When monoclinic Mg3Cd3S4Se2 (Cm, no. 8) (strained +3.38% in shear between [010] and [001]) is calculated with AM05, the theoretical smallest direct gap is 0.661 eV.

When monoclinic Ta3NbO10 (Pm, no. 6) is calculated with PBE, the shortest distance from Nb to its first shell of neighbours is 1.894 Å and the longest distance from Nb to its first shell of neighbours is 2.258 Å.

When wurtzite CdTe ((0001) in-plane biaxial strain of +1%) is calculated with PBEsol (remark: without LO-TO splitting), the highest zone-center phonon is 144 cm-1. As measured, unstrained CdTe (F-43m) has a highest zone-centre phonon of 141 cm⁻¹ (Raman scattering).

We ran r2SCAN on monoclinic Se (C2/m, no. 12) (pressure: 0.5 GPa) (remark: doubtful) and found that its density of states within about 0.2 eV of the Fermi level is 0.131 states/eV per atom.

When rhombohedral FeIr3Sn4 (R3, no. 146) ((0001) in-plane biaxial strain of +1.6%) is calculated with PBEsol (remark: not the ground state), the density of states at the Fermi level is 0.623 states/eV per atom, the spin polarisation near the Fermi level is -61.61 %, the largest spin moment on one atom is 1.727 μB, the energy relative to the unstrained cell is 2.315 meV/atom and the mean in-plane stress, positive in tension is 1.278 GPa.

When CsLiS (P63/mmc) is calculated with GW (G0W0 from PBE), the theoretical band gap is 3.92 eV.

We ran LDA (VWN) on trigonal GeSi2 (P3m1, no. 156) (+2% uniaxial strain parallel to [0001]) and found that its theoretical band gap is 0.38 eV.

We ran r2SCAN on HgInGaTe4 (I-4) (+2.25% biaxial strain in the (001) plane) and found that its theoretical band gap is 1.00 eV.

We ran PBEsol on orthorhombic MnFeCo2 (Imm2, no. 44) and found that its density of states within about 0.2 eV of the Fermi level is 0.974 states/eV per atom, its mean Fermi velocity is 2.833 10⁵ m/s, its spin polarisation near the Fermi level is 11.95 % and its largest spin moment on one atom is 2.728 μB.

When tetragonal SrPd2Ge2 (I4/mmm, no. 139) is calculated with PBE, the volume is 20.4 Å³/atom.

When monoclinic Na2CoSnO4 (C2/m, no. 12) ((001) in-plane biaxial strain of -2%) is calculated with PET-OMat-S (machine-learned potential), the volume is 11.5 Å³/atom.

We ran PET-OMat-S (machine-learned potential) on L12 NiPt3 (Pm-3m) (remark: not the ground state) and found that its shear modulus (Hill average) is 74.65 GPa, its Young's modulus (Hill average) is 201.5 GPa, its elastic constant C11 is 295.3 GPa, its elastic constant C12 is 187.8 GPa and its elastic constant C44 is 93.00 GPa.